Computed values

Calculations on CuSi2P3 in Imm2 (at 12 GPa) with PBE0 yield a calculated smallest direct gap of 0.802 eV. With HSE06+D3(BJ), we obtain for In₂SeS in Cm (+1% [010] uniaxial strain) a calculated smallest direct gap of 2.094 eV. Calculations on Ga₃PAsSb in Imm2 (lattice parameters set to Al₃PAsSb values) with sX-LDA yield a calculated smallest direct gap of 0.639 eV. With vdW-DF3-opt1, we obtain for AlPSnS in P3m1 a calculated smallest direct gap of 0.670 eV. Calculations on Cs₃RbS₂ in P4̄m2 (pressure: 0.5 GPa) with HSEsol yield a calculated smallest direct gap of 2.841 eV. With hybrid DFT (HSE06), we obtain for Rb₄Li₂BiSb in Amm2 (+3% strain along [001], no Poisson relaxation) a calculated smallest direct gap of 1.148 eV, an energy relative to the unstrained cell of 2.419 meV/atom and a uniaxial stress, positive in tension of 0.615 GPa. With DFT (LDA), we obtain for Cd₃MgSTe₃ in R3m a calculated smallest direct gap of 0.385 eV. Calculations on Na3HF2 in Immm (-0.8% uniaxial strain along [001]) with N12-SX yield a calculated smallest direct gap of 7.002 eV. Calculations on BaSb₂O₆ in Pbam with hybrid DFT (HSE06) yield a calculated smallest direct gap of 3.323 eV. With evGW0@r2SCAN, we obtain for In₃AlSb₄ in Pm a calculated smallest direct gap of 0.788 eV. Experimentally, Cu2CdSiS4 (orthorhombic, Pmn21) at ambient pressure has a band gap of 2.45 eV. With DD-r2SCANH, we obtain for Cu2CdSiS4 in Pmn21 (at 2.5 GPa) a calculated smallest direct gap of 2.652 eV. Experiment gives Mg3N2 (anti-bixbyite, Ia-3) a band gap of 2.8 eV. With DFT (LDA), we obtain for Mg₃N₂ in R3̄c a calculated smallest direct gap of 1.473 eV. Calculations on AgAsO3 in C2/m with hybrid DFT (HSE06) yield a calculated smallest direct gap of 2.057 eV. Calculations on Ga₅C₃N in P6₃mc with M11-L yield a calculated smallest direct gap of 0.737 eV. As measured, unstrained InS (orthorhombic, Pnnm) has a smallest direct gap of 2.58 eV (single crystal, 10 K, optical absorption). Calculations on InS in P-6m2 (on the lattice of InSe) with r2SCAN+rVV10 yield a calculated smallest direct gap of 0.847 eV. Calculations on InGa₂N₃ in P3m1 ((0001)-plane biaxial strain: +2.4%) with DFT (PBEsol) yield a calculated smallest direct gap of 0.396 eV. With DD-RSH-CAM+SOC, we obtain for Hf₃TiO₈ in C2/m a calculated smallest direct gap of 5.557 eV. Calculations on ZrTiPt₂Si₂ in P4̄m2 (ε_biax = -4.5% in the (001) plane, all other strains zero) with LAK yield a calculated smallest direct gap of 1.363 eV. Calculations on VBiO₅ in C2/c with r2SCAN50+SOC yield a calculated smallest direct gap of 5.378 eV. With HSE12, we obtain for NaIrS₂ in P3̄m1 a calculated smallest direct gap of 2.813 eV. Calculations on PtSBr₂ in P2₁/m (ε_biax = +2% in the (100) plane, all other strains zero) with r2SCAN+rVV10 yield a calculated smallest direct gap of 1.624 eV. As measured, MgZnO2 (alloy, P63mc) has a band gap of 4.5 eV (film). Calculations on MgZnO₂ in R3m ((101̄0)-plane biaxial strain: +3.6%) with hybrid DFT (HSE06) yield a calculated smallest direct gap of 2.987 eV. Calculations on ilmenite-type ZnSiO₃ (-2.25% [11̄00] uniaxial strain) with hybrid DFT (HSE06) yield a calculated smallest direct gap of 6.147 eV, an energy relative to the unstrained cell of 5.159 meV/atom and a uniaxial stress, positive in tension of -8.093 GPa. As measured, unstrained ZnO (zinc blende, F-43m) has a band gap of 3.27 eV. Calculations on B3 ZnO ((110)-plane biaxial strain: -0.8%) with hybrid DFT (HSE06) yield a calculated smallest direct gap of 2.224 eV. Calculations on LuScTa₂O₈ in C2 with HSEsol yield a calculated smallest direct gap of 5.531 eV. With AM05, we obtain for BaYNO in P4/mmm (remark: doubtful: the gap is so narrow that the bands may be crossed or inverted) a calculated smallest direct gap of 0.029 eV. In the lab, SiC (3C, F-43m) at ambient pressure shows a smallest direct gap of 6.0 eV (298 K). Calculations on SiC in Imm2 (pressure: 4 GPa) with B3LYP yield a calculated smallest direct gap of 3.184 eV. Calculations on NaCd₂AlS₄ in I4̄2m (lattice parameters set to NaMg₂AlS₄ values) with DSH yield a calculated smallest direct gap of 4.079 eV. As measured, Ta2O5 (Amm2) has a band gap of 4.0 eV (powder, diffuse reflectance). With r2SCAN+D3(BJ)-ATM, we obtain for Ta₂O₅ in Cmmm a calculated smallest direct gap of 3.331 eV. Calculations on BaMgNF in P4/nmm with N12-SX yield a calculated smallest direct gap of 3.603 eV. With LDA (VWN), we obtain for Rb₃RhH₆ in Fm3̄m a calculated smallest direct gap of 2.800 eV. With HSE06+D3(BJ), we obtain for PdPtSn₂S₈ in P1̄ ((100)-plane biaxial strain: +2.4%) a calculated smallest direct gap of 1.550 eV, an energy relative to the unstrained cell of 13.69 meV/atom and a mean in-plane stress, positive in tension of 4.539 GPa.